When unstrained Na3Sb (P63/mmc) is measured, the volume is 29.48 Å³/atom (diffraction). We ran PBEsol on cubic trisodium antimonide in Fm-3m, No. 225 (+2.25% isotropic strain within the (001) plane) and found that its volume is 26.2 Å³ per atom.

We ran PET-OMat-S (machine-learned potential) on NaI2 in C2/m, No. 12 and found that its volume is 41.0 Å³ per atom.

When ZnY2GeO6 in R-3, No. 148 is calculated with PBEsol+U, the volume is 11.0 Å³ per atom.

We ran WC on TaNb2Al9 in Fmmm, No. 69 and found that its volume is 15.7 Å³ per atom.

When Ag2HgSnS2TeSe in P1 is calculated with rev-vdW-DF2, the volume is 27.5 Å³ per atom.

When SrAg2GaZn in Imm2, No. 44 is calculated with BEEF-vdW, the volume is 23.5 Å³ per atom.

As measured, YGa (Cmcm) has a volume of 23.79 Å³/atom (diffraction). We ran optB88-vdW on YGa in Cmcm, No. 63 and found that its volume is 23.9 Å³ per atom.

We ran r2SCAN on TaMo5 in P2/m, No. 10 and found that its volume is 16.0 Å³ per atom.

When MoIr2Cu in P4/mmm is calculated with HSEsol, the volume is 13.5 Å³ per atom.

When In4Al2As3Sb3 in P3m1, No. 156 is calculated with AM05, the volume is 29.8 Å³ per atom.

We ran PET-MAD-S 1.6+D3(BJ) (machine-learned potential) on AlBNP in P3m1, No. 156 (external pressure of 10 GPa) and found that its volume is 10.7 Å³ per atom.

When ScTiO in P4/nmm, No. 129 is calculated with PBEsol, the volume is 13.0 Å³ per atom.

We ran r2SCAN on Cs3KLi2P2 in Pm, No. 6 and found that its volume is 33.8 Å³ per atom.

When CsRbLi2Zn2O4 in C222, No. 21 is calculated with r2SCAN, the volume is 14.6 Å³ per atom.

When TiNbIn in I4mm, No. 107 is calculated with r2SCAN+SOC, the volume is 18.8 Å³ per atom.

We ran PBEsol on ZrPd3Au2 in Cmmm, No. 65 and found that its volume is 16.1 Å³ per atom.